WNa$_3$O$_4$Cl [P4/nmm] / GGA-PBEsol / volume: 16.6 Å³/atom; vs expt.: volume 16.83 Å³/atom (293 K, diffraction)
rock-salt SrTe / LDA / bulk modulus: 39 GPa; vs expt.: bulk modulus 39.5 GPa (powder)
La3CuO2S3 [Pnma] / B3LYP / volume: 20.2 Å³/atom; vs expt.: volume 19.20 Å³/atom (diffraction)
antiferroelectric orthorhombic HfPbO$_3$ / GGA-PBE (remark: of the electrons alone, at long wavelengths) / refractive index: 2.45 / birefringence: 0.0520
rock-salt EuTe [Fm-3m] / GGA-PBEsol (remark: the same as without the splitting, since it is a metal in PBEsol) / highest phonon at Γ with LO-TO splitting: 123 cm⁻¹; vs expt.: EuTe (phase not stated): zone-centre LO phonon 145 cm⁻¹ (1.8 K, resonant Raman scattering)
zinc-blende GaP [F-43m] / revPBE / longitudinal speed of sound: 5.96 km/s / transverse speed of sound: 3.57 km/s / Debye temperature: 422 K; vs expt.: longitudinal speed of sound 6.33 km/s, transverse speed of sound 3.75 km/s, Debye temperature 444 K (from the low-temperature elastic constants, on a single crystal)
monoclinic Sn$_5$Cu$_6$ / PBE0 / volume: 17.9 Å³/atom; vs expt.: volume 17.78 Å³/atom (diffraction)
Heusler InMnNi$_2$ / r²SCAN / energy of formation: -0.21 eV/atom; vs expt.: formation enthalpy -97.99 kJ/mol (298 K, direct reaction calorimetry)
B3 AlP / HSEsol (remark: of the electrons alone, at long wavelengths) / refractive index: 2.70 / birefringence: 0.000; vs expt.: refractive index 3.1 (zincblende)
Heusler Mn2VAl [Fm-3m] / r2SCAN+rVV10 / energy of formation: -0.36 eV/atom
CrB-type NiPr / BEEF-vdW, with its ensemble's spread / energy of formation: -0.33 eV/atom; vs expt.: formation enthalpy -56.2 kJ/mol (CrB type)
FeBr$_2$ [P-3m1] / BLYP (remark: it relaxed far from the starting structure) / energy of formation: -0.49 eV/atom; vs expt.: formation enthalpy -59.5 kcal/mol (298 K)